{"compound": "(112̄0) MgInAlO₄ surface", "space_group": "R3m, no. 160", "system": "8.3 Å slab", "method": "DFT-PBE", "electron affinity (EA) [eV]": 3.91}
{"compound": "B3P2N", "space_group": "Cmcm", "system": "sheet, 2 layers", "method": "DFT (LDA)", "cleaving energy [J m-2]": 0.20}
{"compound": "HfSSe", "space_group": "Cm", "system": "sheet, 1 layer", "method": "DFT-r2SCAN", "ionization potential [eV]": 6.02}
{"compound": "Mg₂SnSiN₄", "space_group": "I4̄, no. 82", "system": "neutral Si(Mg) defect (site 1 of 2), supercell size: 32 atoms, reference: pure elements", "method": "MACE-MPA-0 (machine-learned potential)", "ΔEf [eV]": 1.62}
{"compound": "MgZn2O3", "space_group": "Imm2", "system": "(010) surface, 19.6 Å film", "method": "DFT-PBE", "electron affinity (EA) [eV]": 4.64}
{"compound": "MnAu4", "space_group": "I4/m", "system": "(110) surface, 13.6 Å film", "method": "DFT-PBEsol", "vacuum work function [eV]": 4.99}
{"compound": "HfZr₂CN₂", "space_group": "P3m1, no. 156", "system": "H(N) defect (next to 3 Hf and 3 Zr), site fraction 1/8", "method": "AM05", "remark": "doubtful: it includes the strain energy of another functional's geometry", "substitution energy E_sub [eV]": 2.98}
{"compound": "(100) FeAs₂ surface", "space_group": "Pnnm, no. 58", "system": "7.9 Å slab", "method": "DFT (LDA)", "remark": "doubtful: it includes the strain energy of another functional's geometry", "surface energy γ [J m-2]": 2.45}
{"compound": "TaNbAs₂", "space_group": "Imm2, no. 44", "system": "Ti(Ta) defect, 20% Ti doping, +0.5% biaxial strain in the (001) plane ({001} in the parent tetragonal cell)", "method": "DFT-PBEsol", "lattice parameter a [angstrom]": 3.442, "lattice constant b [angstrom]": 3.460, "c lattice constant [angstrom]": 11.53, "⟨dNN⟩ (dopant site, 6-fold coordination) [angstrom]": 2.586, "per-atom volume change ΔV/V0 [%]": -0.145}
{"compound": "(101) HfWO₄ surface", "space_group": "P4/mmm, no. 123", "system": "5.7 Å slab", "method": "DFT-PBEsol", "D(E) averaged from about 0.2 eV below to about 0.2 eV above EF [states/eV per atom]": 0.682}
{"compound": "InAlO3", "space_group": "R3c", "system": "(11-20) surface, 7.8 Å film", "method": "PBE+D3", "electron affinity (EA) [eV]": 4.98}
{"compound": "TaW", "space_group": "Cmmm, no. 65", "method": "PET-MAD-S 1.6 (machine-learned potential)", "V/N [Å³/atom]": 16.9}
{"compound": "Y2AlSi2", "space_group": "C2/m", "system": "Ga substituting for Si, 1 in 14", "method": "PET-OMat-S (machine-learned potential)", "substitution energy E_sub [eV]": 0.37}
{"compound": "SiGeC₂", "space_group": "P4/mmm, no. 123", "method": "WC", "D(E) averaged from about 0.4 eV below to about 0.4 eV above EF [states/eV per atom]": 0.272}
{"compound": "WMoSi₄", "space_group": "Cmmm, no. 65", "method": "DFT-r2SCAN", "lattice parameter a [angstrom]": 4.537, "lattice constant b [angstrom]": 7.812, "c lattice constant [angstrom]": 4.539, "ρ [g/cm^3]": 8.095, "average nearest-neighbor distance ⟨dNN⟩ [angstrom]": 2.588, "shortest interatomic distance [angstrom]": 2.576}
{"compound": "CSi3", "space_group": "R3m", "system": "(11-20) surface, 6.8 Å film", "method": "DFT-PBE", "D(E) averaged from about 0.2 eV below to about 0.2 eV above EF [states/eV per atom]": 0.320}
{"compound": "Sr₂CN₂Cl₂", "space_group": "C2/m, no. 12", "system": "S(N) defect, 12.5% S-doped", "method": "PBE0@PBE", "computed E_gap (HOMO-LUMO) [eV]": 2.798, "total spin moment per cell [μ_B]": 1, "highest spin moment of any atom [μ_B]": 0.130}
{"compound": "Ta₅NbSb₂", "space_group": "P4̄m2, no. 115", "method": "DFT-PBE", "ΔEf [eV atom⁻¹]": -0.12}
{"compound": "InAl2P3", "space_group": "Imm2", "system": "(100) surface, 5.9 Å film", "method": "DFT-r2SCAN", "electron affinity (EA) [eV]": 4.83}
{"compound": "TaW2N3", "space_group": "P-6m2", "system": "(11-20) surface, 8.7 Å film", "method": "r2SCAN+SOC", "D(E) averaged from about 0.2 eV below to about 0.2 eV above EF [states/eV per atom]": 0.429}
{"compound": "(112̄0) In₂GaAlN₄ surface", "space_group": "P3m1, no. 156", "system": "8.4 Å slab", "method": "DFT-PBE", "average nearest-neighbor distance ⟨dNN⟩ [angstrom]": 1.955, "geometric slab thickness excluding atomic radii [angstrom]": 7.153, "shortest interatomic distance [angstrom]": 1.815}
{"compound": "rock-salt AlAs", "space_group": "Fm-3m", "observed": "AlAs (F-43m): volume = 22.67 Å³/atom (diffraction)", "method": "RPBE", "V/N [Å³/atom]": 19.0}
{"compound": "SnO₂", "space_group": "I4/m, no. 87", "observed": "SnO2 (P42/mnm): band gap = 3.62 eV (300 K)", "method": "HSE06@PBE", "computed band gap [eV]": 3.24}
{"compound": "Al₃PAsSb", "space_group": "Cm, no. 8", "system": "neutral P(Sb) defect, supercell size: 36 atoms, reference: pure elements", "method": "DFT-PBEsol", "ΔEf [eV]": -0.82}